LiC (Immm) / r2SCAN / unit-cell parameter a: 3.607 Å / length of lattice vector b: 4.814 Å / cell length c: 5.351 Å [observed: a = 3.656, b = 4.834, c = 5.442 Å (single crystal, powder X-ray diffraction, on the paper's own axes)]
L10 NiFe, copper-for-nickel substitution, dopant: Cu, 6.25% / PBEsol / unit-cell parameter a: 2.468 Å / cell length c: 3.548 Å / mean distance between the dopant and its 12 nearest neighbours: 2.494 Å / change in cell volume per atom: 0.394 %
aluminum gallium arsenide AlGaAs$_{2}$ (#8) / PBEsol / unit-cell parameter a: 14.91 Å / length of lattice vector b: 4.015 Å / cell length c: 9.578 Å / cell angle beta (conventional cell): 105.8 degrees
In3Ga2AlN6 (P3m1), O substituting for N (site 5 of 6), 1 in 24 / PBE / unit-cell parameter a: 3.377 Å / cell length c: 16.69 Å / mean distance between the dopant and its 4 nearest neighbours: 2.145 Å / change in cell volume per atom: 0.363 %
orthorhombic yttrium nickelate / PBE / unit-cell parameter a: 5.556 Å / length of lattice vector b: 7.463 Å / cell length c: 5.194 Å
RbBF4 (Cmcm) / PBEsol / unit-cell parameter a: 7.759 Å / length of lattice vector b: 7.073 Å / cell length c: 7.946 Å / mass density: 2.624 g/cm3 / average distance from each atom to its closest neighbor: 1.645 Å / average distance from Rb to its 8 nearest neighbors: 2.896 Å
RbAlO2 (Pna21) / PBE / unit-cell parameter a: 5.689 Å / length of lattice vector b: 7.959 Å / cell length c: 5.702 Å / mass density: 3.716 g/cm3 / average distance from each atom to its closest neighbor: 2.067 Å / shortest interatomic distance: 1.773 Å
CoNiSi4 (P4/mmm), Pt substituting for Ni, 1 in 4 / PBEsol / unit-cell parameter a: 3.797 Å / cell length c: 5.414 Å / mean distance between the dopant and its 8 nearest neighbours: 2.439 Å / change in cell volume per atom: 2.908 %
In$_{3}$Ga$_{3}$S$_{2}$Se$_{4}$, nanosheet / PBEsol / unit-cell parameter a: 3.804 Å / length of lattice vector b: 19.81 Å / thickness between the outermost atoms: 5.138 Å
Na2Zn2S3 (P21/c), Li substituting for Na, 1 in 8 / PBEsol / unit-cell parameter a: 6.871 Å / length of lattice vector b: 7.007 Å / cell length c: 6.842 Å / mean distance between the dopant and its 3 nearest neighbours: 2.499 Å / change in cell volume per atom: -1.974 %
C49 titanium disilicide, gallium-for-silicon substitution (12-fold site), dopant: Ga, 5% / PBEsol / unit-cell parameter a: 3.524 Å / length of lattice vector b: 13.36 Å / cell length c: 3.565 Å / mean distance between the dopant and its 12 nearest neighbours: 2.758 Å / change in cell volume per atom: 0.552 %
magnesium metasilicate (#12) / PBE / unit-cell parameter a: 10.80 Å / length of lattice vector b: 2.829 Å / cell length c: 6.390 Å / mass density: 3.537 g/cm3 / average distance from each atom to its closest neighbor: 1.787 Å / cell angle beta (conventional cell): 105.1 degrees [observed: MgSiO3 (enstatite, Pbca): density = 3.2 g/cm³ (298 K)]
NbTaSi2 (Pmm2) / PBEsol / unit-cell parameter a: 3.231 Å / length of lattice vector b: 3.986 Å / cell length c: 4.855 Å
Li$_{2}$MgCd intermetallic (#225) / PBE / unit-cell parameter a: 6.693 Å / mass density: 3.337 g/cm3 / average distance from each atom to its closest neighbor: 2.898 Å / shortest interatomic distance: 2.898 Å
La$_{2}$CoIn$_{8}$ intermetallic (#123), lead-for-indium substitution (site 3 of 3), dopant: Pb, 6.25% / r2SCAN / unit-cell parameter a: 4.689 Å / cell length c: 12.47 Å / mean distance between the dopant and its 12 nearest neighbours: 3.370 Å / change in cell volume per atom: 0.675 %
delafossite silver aluminate (#166) / r2SCAN / unit-cell parameter a: 2.879 Å / cell length c: 18.38 Å [observed: a = 2.89, c = 18.27 Å (3-layer polytype, powder)]
Ti$_{4}$Si$_{3}$Ge (#47), niobium-for-titanium substitution (site 1 of 2), dopant: Nb, 25% / PBEsol / unit-cell parameter a: 3.577 Å / length of lattice vector b: 4.408 Å / cell length c: 7.536 Å / mean distance between the dopant and its 12 nearest neighbours: 2.789 Å / change in cell volume per atom: 2.169 %
tantalum niobium nitride TaNbN (#157), arsenic-for-nitrogen substitution (site 1 of 2), substituted fraction x = 1/9 / r2SCAN / unit-cell parameter a: 5.398 Å / cell length c: 5.007 Å / mean distance between the dopant and its 6 nearest neighbours: 2.396 Å / change in cell volume per atom: 4.766 %
cobalt nickel silicide CoNi$_{2}$Si$_{6}$ (#71) / LDA / unit-cell parameter a: 3.759 Å / length of lattice vector b: 5.321 Å / cell length c: 11.26 Å / mass density: 5.084 g/cm3 / average distance from each atom to its closest neighbor: 2.290 Å / shortest interatomic distance: 2.283 Å
Ti$_{2}$SiGe (#47) / PBEsol / unit-cell parameter a: 3.629 Å / length of lattice vector b: 3.769 Å / cell length c: 4.343 Å
LaRhGe3 (I4mm) / PBE / unit-cell parameter a: 4.461 Å / cell length c: 10.15 Å / mass density: 7.554 g/cm3 / average distance from each atom to its closest neighbor: 2.604 Å / shortest interatomic distance: 2.421 Å [observed: a = 4.42, c = 10.046 Å (300 K, neutron powder diffraction)]
magnesium zinc oxide MgZn$_{2}$O$_{3}$ (#8), indium-for-zinc substitution (site 1 of 4), dopant: In, 8.33% / PBEsol / unit-cell parameter a: 11.88 Å / length of lattice vector b: 3.280 Å / cell length c: 7.690 Å / mean distance between the dopant and its 4 nearest neighbours: 2.092 Å / change in cell volume per atom: 2.447 %
Sn$_{2}$S$_{3}$Se (#44), bromine-for-selenium substitution, substituted fraction x = 1/4 / r2SCAN / unit-cell parameter a: 7.409 Å / length of lattice vector b: 7.558 Å / cell length c: 10.58 Å / mean distance between the dopant and its 3 nearest neighbours: 2.901 Å / change in cell volume per atom: 0.474 %
barium copper arsenide BaCu$_{2}$As$_{2}$ (#139) / PBEsol / unit-cell parameter a: 4.177 Å / cell length c: 11.52 Å [observed: a = 4.446, c = 10.07 Å]
Cs2ReCl6 (Fm-3m), W substituting for Re, 1 in 4 / r2SCAN / unit-cell parameter a: 10.35 Å / mean distance between the dopant and its 6 nearest neighbours: 2.392 Å / change in cell volume per atom: -0.005 %
KNaGeF$_{6}$ (#216) / PBE / unit-cell parameter a: 8.292 Å / mass density: 2.898 g/cm3 / average distance from each atom to its closest neighbor: 2.011 Å / shortest interatomic distance: 1.836 Å
6R-CaSi2 (R-3m), As substituting for Si (site 1 of 2), 1 in 16 / r2SCAN / unit-cell parameter a: 3.880 Å / cell length c: 30.36 Å / mean distance between the dopant and its 3 nearest neighbours: 2.456 Å / change in cell volume per atom: 0.639 %
bismuth arsenide (#12) / PBE / unit-cell parameter a: 8.139 Å / length of lattice vector b: 4.201 Å / cell length c: 7.326 Å / mass density: 8.010 g/cm3 / average distance from each atom to its closest neighbor: 2.719 Å / average distance from Bi to its 6 nearest neighbors: 3.202 Å
cesium thallium iron fluoride Cs$_{2}$TlFeF$_{6}$ (#225), mercury-for-thallium substitution, substituted fraction x = 1/4 / LDA / unit-cell parameter a: 8.929 Å / mean distance between the dopant and its 6 nearest neighbours: 2.538 Å / change in cell volume per atom: -1.363 %
In$_{2}$NAs (#160) / PBEsol / unit-cell parameter a: 3.859 Å / cell length c: 19.76 Å
ZrTiSi$_{2}$Ge$_{2}$ (#3) / r2SCAN / unit-cell parameter a: 6.204 Å / length of lattice vector b: 5.049 Å / cell length c: 6.207 Å / mass density: 5.819 g/cm3 / average distance from each atom to its closest neighbor: 2.610 Å / cell angle beta (conventional cell): 91.36 degrees
TiCuAl (P3m1) / PBE / unit-cell parameter a: 2.775 Å / cell length c: 6.743 Å